First-principles data

With DFT (PBEsol), we obtain for Mn2CoGe (F-43m) (remark: doubtful) a magnetic moment of 0.75 μ_B/atom. Experiment gives it a saturation moment per atom of 0.7475 μB (polycrystal, 5 K, SQUID).
With rVV10, we obtain for Ca2AsPS6 (R3) (+1% biaxial (0001) strain at constant perpendicular cell length) a wavenumber of the lowest-lying optical phonon at the Brillouin zone centre (negative if imaginary) of 41.18 1/cm.
Calculations on YCo4Ga (F-43m) (-1% uniaxial deformation along [001]) with AM05 yield a DOS within ~0.2 eV of EF of 1.474 states/eV per atom, a DOS spin polarization near EF of -62.41 % and a largest on-site spin moment of 1.232 μ_B. In experiments on unstrained YCo4Ga (alloy, P6/mmm), the ordered moment is 0.9 μB (for Co, 293 K, neutron powder diffraction).
Calculations on InAlPAs (P3m1) (at 1 GPa) with DD-r2SCANH yield a calculated smallest valence-to-conduction band gap at the same k-point of 2.268 eV.
With PET-OMat-S (machine-learned potential), we obtain for V5MoN6 (P-62m) a volume of 8.9 Å³ per atom.
With r2SCAN meta-GGA, we obtain for α-ZnCl2 a density ρ of 2.986 g/cm3, a mean nearest-neighbour distance of 2.275 angstrom, a cell parameter a of 5.445 angstrom, a c-axis length of 10.23 angstrom and a mean Zn-site bond distance (CN = 4) of 2.275 angstrom. In experiments on it, the density is 2.91 g/cm³ (α) and a = 5.398 Å (α).
Calculations on AlZn3 (R-3m) (+1.5% biaxial strain parallel to (0001)) with r2SCAN-L (remark: doubtful: the k-mesh, or the interpolation on it, may be too coarse) yield a strain energy per atom of 2.500 meV per atom and a mean in-plane normal stress in the tension-positive convention of 0.880 GPa.
Calculations on ScNi2Si2 (I4/mmm) with HSE12s yield a DOS within ~0.4 eV of EF of 0.454 states/eV per atom.